DFT results

ordered SrAgP$_{0.5}$Sb$_{0.5}$ (Amm2) was studied in r2SCAN, where its lattice constant a equals 8.482 Å, its lattice constant b equals 4.615 Å, its lattice constant c equals 7.991 Å, its density equals 5.772 g/cm³, its mean distance to the nearest neighbour equals 2.889 Å and its mean distance from Ag to its 3 nearest neighbours equals 2.664 Å.
CuPdRhZr (Pmmm) was studied in r2SCAN+D3(BJ)-ATM, where its formation energy equals -0.7 eV per atom.
Within SOGGA, Ca$_4$TeO$_3$ (Pm$\bar{3}$m) is found to have an electron effective mass of 0.44 electron masses.
Within r2SCAN, ZrCa$_6$S$_8$ (Fm$\bar{3}$m) (remark: without LO-TO splitting) is found to have a highest zone-center phonon of 304 cm⁻¹.
Cd$_5$BeSe$_2$Te$_4$ (P3m1) was studied in LC-ωPBE, where its calculated smallest direct gap equals 5.504 eV.
CuScY (P4/nmm) was studied in HSE06, where its density of states within about 0.2 eV of the Fermi level equals 0.900 states/eV per atom.
Within PET-OMat-S (machine-learned potential), Al$_8$YSc$_3$ (P3m1) (remark: without LO-TO splitting) is found to have a highest zone-center phonon of 431 cm⁻¹.
Within HSEsol, AuPrSi (P6$_3$mc) is found to have a calculated band gap of 0.0 eV.
ScRbTe$_2$ (R$\bar{3}$m) ([1$\bar{1}$00] axis strained uniaxially by -0.5%) was studied in PBEsol, where its volume equals 33 Å³ per atom.
Within PBEsol, TiKFrCl$_6$ (F$\bar{4}$3m) is found to have a volume of 28 Å³ per atom.
CoFeTa$_4$ (I422) (shear strain of +4.5% between the [110] and [001] directions) was studied in EAM (force field) (remark: without LO-TO splitting), where its highest zone-center phonon equals 303 cm⁻¹.
Cu$_2$InScO$_4$ (P$\bar{6}$m2) (2/2 SL) was studied in PBEsol, where its calculated band gap equals 0.6 eV.
Within r2SCAN, PdCaCl$_5$ (C2/c) is found to have a lowest optical phonon at the zone centre (negative if imaginary) of -99.73 cm⁻¹.
anatase TiO2 (I41/amd) (-2% biaxial strain in the (100) plane) was studied in PBEsol (remark: without LO-TO splitting), where its highest zone-center phonon equals 666 cm⁻¹. In the lab, unstrained TiO2 (anatase, I41/amd) shows a highest zone-centre phonon of 639 cm⁻¹ (powder, Raman).
RhV$_5$Si$_2$ (P$\bar{4}$m2) was studied in PBEsol, where its density of states within about 0.2 eV of the Fermi level equals 0.685 states/eV per atom, its shear modulus (Hill average) equals 127.6 GPa, its Young's modulus (Hill average) equals 321.7 GPa, its elastic constant C11 equals 386.4 GPa, its elastic constant C12 equals 149.8 GPa and its elastic constant C13 equals 122.2 GPa.
AuNi$_2$Pt$_3$ (P4/mmm) was studied in PET-OMat-S (machine-learned potential), where its volume equals 14 Å³ per atom.